{"compound": "AlBN2", "space_group": "P3m1", "system": "ε_biax = -3.6% in the (0001) plane", "method": "WC", "E_strained − E_unstrained [meV per atom]": 40.68, "average in-plane stress (tensile positive) [GPa]": -23.42}
{"compound": "WPb2", "space_group": "P6222", "method": "DFT (r2SCAN)", "atomic volume [Å³/atom]": 22.2}
{"compound": "CsBaClBr2", "space_group": "P4/mmm", "method": "DFT (LDA)", "remark": "without LO-TO splitting", "highest Γ-point phonon frequency [cm^-1]": 248}
{"compound": "ordered Ta0.25Nb0.75N", "space_group": "R-3m", "system": "at 8 GPa", "method": "revTPSS", "average DOS within approximately ±0.2 eV of the Fermi level [states/eV per atom]": 0.422}
{"compound": "ordered Mg0.5Cd0.25Zn0.25O", "space_group": "P3m1", "system": "+3.6% equibiaxial strain in (11-20), other strain components zero", "method": "DFT-PBE", "E_strained − E_unstrained [meV per atom]": 24.40, "average in-plane stress (tensile positive) [GPa]": 7.826}
{"compound": "θ-Al2O3", "space_group": "C2/m", "system": "+3% biaxial strain in the (001) plane", "method": "PET-OMAD-S+D3(BJ) (machine-learned potential)", "atomic volume [Å³/atom]": 9.7, "experiment": "unstrained Al2O3 (C2/m): volume 9.37 Å³/atom (diffraction)"}
{"compound": "La2FeAlO6", "space_group": "R-3", "method": "PET-OMat-S (machine-learned potential)", "remark": "without LO-TO splitting", "highest Γ-point phonon frequency [cm^-1]": 597}
{"compound": "Ga3PAsSb", "space_group": "Imm2", "system": "ε_[001] = +1.2%, uniaxial", "method": "DFT-PBEsol", "atomic volume [Å³/atom]": 23.7}